TiMoS4 [Cm], 2D sheet, 2 layers | PBE+D3(BJ) | cleavage energy 0.59 J m-2
B20 NiSi | WC (remark: doubtful: it includes the strain energy of another functional's geometry) | ΔHf -0.49 eV/atom; vs experiment: NiSi (Pnma): formation enthalpy = -86.3 kJ/mol